Simulation summary

CoH5LiSc [P4/nmm, no. 129] (biaxially strained by +3% in the (001) plane, cell otherwise fixed) was studied in HSE06 (remark: doubtful: the step to a band edge, which was taken from another method's bands, may not hold here), where its calculated band gap equals 1.24 eV.
Within PET-MAD-S 1.6+D3(BJ) (machine-learned potential), MgSe7Zn6 [R3m, no. 160] is found to have an elastic constant C44 of 23.20 GPa.
Ca2AsI [R-3m] was studied in PBEsol, where its density equals 3.916 g/cm³, its mean distance to the nearest neighbour equals 3.004 Å, its lattice constant a equals 4.334 Å, its lattice constant c equals 22.05 Å and its mean distance from the Ca site to its 3 nearest neighbours equals 2.887 Å. As measured, it has a = 4.397, c = 22.29 Å (diffraction).
N5Nb4V [I4/mmm, no. 139] was studied in r2SCAN+D3(BJ)-ATM, where its calculated band gap equals 0.00 eV.
Ba2PbMoO6 [P4/mmm] was studied in r²SCAN, where its net magnetic moment equals 0.10 μB per atom.
Li2NbO6Ta [R-3, no. 148] (-1% (0001) biaxial strain) was studied in SevenNet-l3i5 (machine-learned potential), where its volume equals 10.9 Å³ per atom.
Within PET-OMat-S (machine-learned potential), Al4As2NP [Cm, no. 8] is found to have a volume of 18.9 Å³ per atom.
C7Si6Sn [R3m, no. 160] was studied in PBEsol, where its volume equals 11.1 Å³ per atom.
W4Se5Te3 [Pm] was studied in HSEsol, where its calculated band gap equals 1.29 eV.
Fe2PdPt [P4/mmm, no. 123] (-3% (100) biaxial strain) was studied in optB86b-vdW, where its density of states within about 0.2 eV of the Fermi level equals 0.662 states/eV per atom, its mean Fermi velocity equals 3.993 10⁵ m/s, its spin polarisation near the Fermi level equals -50.98 %, its largest spin moment on one atom equals 2.839 μB, its energy relative to the unstrained cell equals 23.40 meV/atom and its mean in-plane stress, positive in tension equals -9.717 GPa.
AgAl2Cu4Ni [R3m, no. 160] (under uniaxial strain of +1.6% in the [11-20] direction) was studied in PBEsol, where its density of states within about 0.2 eV of the Fermi level equals 0.310 states/eV per atom, its energy relative to the unstrained cell equals 0.514 meV/atom and its uniaxial stress, positive in tension equals 1.277 GPa.
AlGaP2 [P3m1, no. 156] (at p = 1 GPa) was studied in PW91, where its lowest optical phonon at the zone centre (negative if imaginary) equals 89.40 cm⁻¹.
C2N3Nb3Zr2 [R3m, no. 160] (at p = 6 GPa) was studied in vdW-DF2, where its density of states within about 0.2 eV of the Fermi level equals 0.370 states/eV per atom.
MoO4Sn [Cmmm, no. 65] was studied in PBE, where its lattice constant a equals 6.737 Å, its lattice constant b equals 6.756 Å, its lattice constant c equals 3.223 Å, its density equals 6.309 g/cm³, its mean distance to the nearest neighbour equals 2.048 Å and its shortest distance from Sn to its first shell of neighbours equals 2.098 Å.
BN [Fmm2, no. 42] (under uniaxial strain of -3% in the [010] direction) was studied in LDA, where its volume equals 8.5 Å³ per atom. When unstrained BN (F-43m) is measured, the volume is 5.91 Å³/atom (diffraction).
Within LDA, 1T-TiTe2 [P-3m1] (+1.2% uniaxial strain along [1-100]) is found to have a density of states within about 0.2 eV of the Fermi level of 0.457 states/eV per atom, a mean Fermi velocity of 4.435 10⁵ m/s, an energy relative to the unstrained cell of 0.938 meV/atom and a uniaxial stress, positive in tension of 0.960 GPa.
Mg2O5Zn3 [Imm2, no. 44] (biaxially strained by +1% in the (001) plane, cell otherwise fixed) was studied in r²SCAN, where its hole mass (harmonic mean over directions) equals 1.272 m_e, its energy relative to the unstrained cell equals 2.077 meV/atom and its mean in-plane stress, positive in tension equals 2.817 GPa.
A two-dimensional crystal of NbS4Ti was studied in PBE, where its density of states within about 0.2 eV of the Fermi level equals 0.466 states/eV per atom, its spin polarisation near the Fermi level equals 57.10 % and its largest spin moment on one atom equals 0.320 μB.
Within r²SCAN, a two-dimensional crystal of MoReSe4 (biaxially strained in plane by +3%) is found to have a density of states within about 0.2 eV of the Fermi level of 0.545 states/eV per atom.
Ga2In2PSb3 [Amm2, no. 38] (biaxially strained by +2.4% in the (001) plane, cell otherwise fixed) was studied in PBEsol, where its calculated band gap equals 0.00 eV.
HfO8VZr2 [Amm2, no. 38] was studied in PBEsol, where its volume equals 10.6 Å³ per atom.
Within PBE, Cs2Li2Se3Te [P3m1, no. 156] (at p = 0.5 GPa) is found to have a lattice constant a of 5.282 Å, a density of 3.758 g/cm³ and a mean distance from the Cs site to its 6 nearest neighbours of 3.482 Å.
Within PET-MAD-S 1.6 (machine-learned potential), Al5As6Ga2InSb2 [Pm, no. 6] (remark: without LO-TO splitting) is found to have a highest zone-center phonon frequency of 364 cm⁻¹.
Within PBE, PtAg2Ir3 [P4mm] is found to have a density of states at the Fermi level of 0.720 states/eV per atom.